Q: What does r2SCAN+SOC give for Hf3ZrB4 (Cm, monoclinic)?
A: The density of states within about 0.4 eV of the Fermi level is 0.507 states/eV per atom.

Q: What does r2SCAN give for L12 Ni3Sn (remark: doubtful)?
A: The phonon-limited resistivity at 300 K is 36.2 μΩ cm.
When Ni3Sn (P63/mmc) is measured, the resistivity is 6.5 μΩ cm (single crystal, 300 K, resistivity with current along c).

Task: estimate the HSE06 result for SrCoO6Br (P312, trigonal) (ε_[0001] = +1%, uniaxial).
Answer: calculated smallest direct gap 3.120 eV

Task: estimate the WC result for Ti4TaCo3 (P4/mmm, tetragonal) (ε_[110] = +1.6%, uniaxial).
Answer: volume 13.8 Å³/atom

Task: estimate the r2SCAN-L result for Hf2TaC2 (R-3m, rhombohedral).
Answer: energy of formation -0.81 eV/atom

Task: estimate the r2SCAN result for Ti3InN (Pm-3m) (+2% biaxial strain in the (001) plane) (remark: without LO-TO splitting).
Answer: top optical phonon 631 cm-1

Task: estimate the PBEsol result for V4SnN2O (P-6m2, hexagonal).
Answer: volume 10.9 Å³/atom

Task: estimate the HISS result for HfTaW4C4 (P2/m).
Answer: calculated band gap 0.00 eV